Compound & Space group & Case & Method & Remark & Result & experiment \\
\hline
rock salt ScS & Fm-3m, No. 225 & at a pressure of 4 GPa & LDA & - & volume 16.0 Å³/atom & ScS (Fm-3m) at ambient pressure: volume = 17.23 Å³/atom (diffraction) \\
ZnSiN₂ & R3m, No. 160 & - & PBEsol+D3(BJ) & doubtful & ⟨ε∞⟩ 6.113; n∞ (orientational average) 2.472 & ZnSiN2 (Pna21): refractive index = 2.18 (film, at 676.4 nm, in the basal plane, TM guided mode, assumed to be n_y) \\
Ru3Al & Fm-3m & - & MACE-MPA-0 (machine-learned potential) & - & enthalpy of formation -0.04 eV atom⁻¹ & - \\
calcite-type ScBO₃ & - & - & PBEsol & - & elastic Debye temperature θD 746.2 K & - \\
TiAlCN & P3m1, No. 156 & - & PET-MAD-S 1.6 (machine-learned potential) & - & enthalpy of formation -1.00 eV atom⁻¹ & - \\
L12 ScPt3 & Pm-3m & +4.5% uniaxial strain along [001] & PBE & - & theoretical energy gap 0.00 eV & - \\
δ-TiH₂ & Fm-3m, No. 225 & - & MS2 & - & volume 7.1 Å³/atom & volume = 7.25 Å³/atom (diffraction) \\
Mo₂Zr Laves phase & - & -1.2% biaxial strain parallel to (001) & RPBE & - & mean density of states in a window of roughly ±0.2 eV centred on EF 0.541 states/eV per atom & - \\
HfTiN2 & R3m & - & rVV10 & - & enthalpy of formation -1.52 eV atom⁻¹ & - \\
sphalerite ZnTe & - & -0.5% biaxial strain parallel to (111) & HSE06@PBE & - & theoretical minimum direct band gap 2.224 eV & unstrained ZnTe (cubic, F-43m): band gap = 2.2 eV (298 K) \\
MgCaO2 & R-3m & - & PBEsol & - & min. optical phonon freq. at Γ (imag. as negative) 208.3 cm-1; isotropic average of the lattice thermal conductivity tensor at 300 K 14.98 W/m·K; κ_lat ⊥ c at 300 K 14.31 W/m·K; κph ∥ c at 300 K 16.31 W/m·K; isotropic average of the lattice thermal conductivity tensor at 300 K in the absence of isotopic disorder 15.53 W/m·K & - \\
Be4Te3Se & P-43m & - & PBEsol & - & mass density 4.980 g/cm3; ⟨dNN⟩ 2.330 Å; cell length a 5.496 Å; average distance d_avg from Te to the 4 nearest atoms 2.415 Å; average distance d_avg from Se to the 4 nearest atoms 2.278 Å & - \\
B2NP & I-42d & +1% biaxial strain in the (110) plane & PBEsol & - & theoretical energy gap 2.19 eV & - \\
CaF2 & Fm-3m & -1% biaxial strain in the (001) plane & PBEsol & - & electron effective mass 0.55 mₑ & - \\
AlGaBAs₃ & P3m1, No. 156 & +3% biaxial strain parallel to (11-20) & LDA & - & strain energy 20.32 meV atom⁻¹; average in-plane stress (tensile positive) 5.316 GPa & - \\
rock salt TiC & - & +2.4% biaxial strain parallel to (001) & PBE & - & resistivity–mean free path product in the basal plane 23.88 10⁻¹⁶ Ω m²; ρ0λ along c 25.01 10⁻¹⁶ Ω m²; strain energy 19.26 meV atom⁻¹; average in-plane stress (tensile positive) 12.00 GPa & - \\